formula  symmetry  system  method  remark  result  expt.
Mg2ScAg  P4/mmm  -  DFT-HSE06  doubtful: it includes the strain energy of another functional's geometry  MgSc–MgAg mixing energy (Pm-3m endmembers as reference) 37.98 meV/atom  -
W3SnS7Se  P3m1  -  GFN1-xTB (tight binding)  doubtful: it relaxed to a cell whose proportions differ from the given one's by over 8%  calculated minimum direct band gap 0.927 eV  -
K2BaSrSb2  P-4m2  -  SCAN+rVV10  -  enthalpy of formation -0.85 eV atom⁻¹  -
AgTlGeF6  P312  -  DFT-PBEsol  -  m_e* 0.61 m0  -
Ag2Al2Se3Te  C2  (001)-plane biaxial strain: -2%  DFT-r2SCAN  -  cell length a 12.39 Å; b-axis length 5.921 Å; lattice parameter c 6.285 Å; mass density 5.144 g/cc; ⟨d_NN⟩ 2.483 Å; minimum distance from Al to its nearest neighbors 2.388 Å  -
MgCuGa  I4mm  -  MACE-MPA-0 (machine-learned potential)  doubtful: it relaxed to a cell whose proportions differ from the given one's by over 8%  B_0 59 GPa  -
MoRu2Ni  P4/mmm  -  DFT-HSE06  -  DOS within ~0.2 eV of E_F 0.400 states/eV per atom; avg. Fermi velocity v_F 6.949 10⁵ m/s; G_VRH 165.4 GPa; Hill-averaged Young's modulus 421.7 GPa; elastic tensor component C11 494.4 GPa; elastic tensor component C12 181.0 GPa  -
CaCdAsH  P63mc  +1.5% [11-20] uniaxial strain  DFT-r2SCAN  -  cell length a 4.354 Å; lattice parameter c 9.835 Å; mass density 4.655 g/cc; ⟨d_NN⟩ 2.226 Å; minimum distance from H to its nearest neighbors 1.848 Å; distance from H to its farthest first-shell neighbor 1.848 Å  -
Ca2AgSn  P4/mmm  -  DFT-r2SCAN  -  DOS within ~0.2 eV of E_F 0.413 states/eV per atom; isotropically averaged Drude plasma energy 5.471 eV; intraband plasma frequency ω_p (E ∥ ab) 6.272 eV; bare c-axis plasma frequency ω_p,c 3.337 eV; direction-averaged ρλ 15.09 10⁻¹⁶ Ω m²; basal-plane ρλ 11.43 10⁻¹⁶ Ω m²  -
SrLaAgS3  C2/m  -  DFT-PBEsol  -  m_e* 0.45 m0  -
Pt2CdGa2  P-3m1  -  PET-OMat-S (machine-learned potential)  -  B_0 115 GPa  -
Hg2Mn2S3Te  Pm  in the Pb2Mn2S3Te lattice  DFT-PBEsol  -  magnetization M 0.00 Bohr magnetons per atom  -
Ca2CuZn3  R-3m  -  HSEsol+SOC  -  cell volume per atom 19.2 Å³ per atom  -
LaPtGe  Fdd2  -  DFT-PBEsol  -  DOS within ~0.4 eV of E_F 0.668 states/eV per atom; maximum phonon frequency at Γ (simulation cell) 236.5 1/cm  -
InGaPAs  P3m1  -0.8% biaxial strain in the (10-10) plane  PET-OMAD-S (machine-learned potential)  -  min. optical phonon freq. at Γ (imag. as negative) 31.75 1/cm  -
HRhS2  Pmn21  (010)-plane biaxial strain: +1%  PET-OMAD-S+D3(BJ) (machine-learned potential)  -  min. optical phonon freq. at Γ (imag. as negative) 84.11 1/cm  -
Sc2Hf2O7  C2/m  -  G0W0+BSE  -  binding energy of the lowest Q = 0 exciton 0.963 eV; lowest dipole-allowed exciton energy 5.606 eV; index of refraction at 589 nm (excitons included) 2.036  -
TiVGe2Si2  F222  in the TiNbGe2Si2 lattice  DFT-PBEsol  -  DOS within ~0.2 eV of E_F 0.405 states/eV per atom; isotropically averaged Drude plasma energy 3.618 eV; direction-averaged ρλ 19.78 10⁻¹⁶ Ω m²  -
ordered Ge0.5Si0.5O2  Cmmm  -  DFT-PBEsol  -  G_VRH 167.0 GPa; Hill-averaged Young's modulus 413.4 GPa; Poisson's ratio (Hill) 0.238; polycrystalline longitudinal elastic wave velocity v_l 9.580 km/s; transverse acoustic velocity v_T in polycrystalline form 5.621 km/s  -
TiGa2Al  I4/mmm  -  DFT-HSE06  -  Debye characteristic temperature from elastic data 516.3 K  -
Y3Sc2InN6  Cmmm  -  SG4  -  enthalpy of formation -1.44 eV atom⁻¹  -
Cu2GaAlSe4  I-42m  -  r2SCAN+D4+SOC  -  hole effective mass (harmonic mean over directions) 0.291 m0  -
CsRbBr2F2  I4mm  at 4 GPa  r2SCAN+D3(BJ)  without LO-TO splitting  top zone-centre optical mode 313 1/cm  -
ε-Au3In  -  (001)-plane biaxial strain: -0.75%  DFT-r2SCAN  -  cell volume per atom 18.3 Å³ per atom  unstrained Au3In (Pmmn): volume 17.98 Å³/atom (diffraction)
Rh2O3(II)-type In2O3  -  -  rev-vdW-DF2  -  calculated band gap 0.91 eV  In2O3 (Ia-3): optical gap 3.7 eV (roughly, the onset of strong absorption, above a weak onset, at an unstated temperature)
ScTlGeBr6  P312  -  PET-MAD-S 1.6 (machine-learned potential)  -  B_0 15 GPa  -
Nb3B2  P4/mbm  on the lattice of V3B2  DFT-r2SCAN  -  DOS within ~0.2 eV of E_F 0.217 states/eV per atom  -
hexagonal FeTe  P63/mmc  -  DFT-PBEsol  -  cell volume per atom 17.3 Å³ per atom  volume 17.67 Å³/atom (diffraction)
Ti3Si2  P4/mbm  -  DFT-PBEsol  -  ab-plane electron-phonon resistivity at 300 K 38.22 micro-ohm cm; e-ph resistivity at 300 K (I ∥ c) 20.50 micro-ohm cm; λ_ep 0.317; average distance an electron travels between collisions at 300 K 4.309 nm  -
Li3InAl2Te6  I-4  -  DFT-r2SCAN  -  static dielectric constant ε_0 8.2  -
L12 TiCo3  Pm-3m  -1.2% biaxial strain in the (110) plane  DFT-r2SCAN  doubtful  cell volume per atom 11.4 Å³ per atom  unstrained TiCo3 (Pm-3m): volume 11.38 Å³/atom (diffraction)
ordered Si0.5Ge0.5  R-3m  +1.5% biaxial strain parallel to (0001), zero out-of-plane strain  GLLB-SC  -  calculated band gap 0.65 eV  Si0.5Ge0.5 (alloy, amorphous): optical gap 1.43 eV (film, hydrogenated a-Si,Ge:H, about 50 at.% Ge, magnetron sputtered, Tauc plot)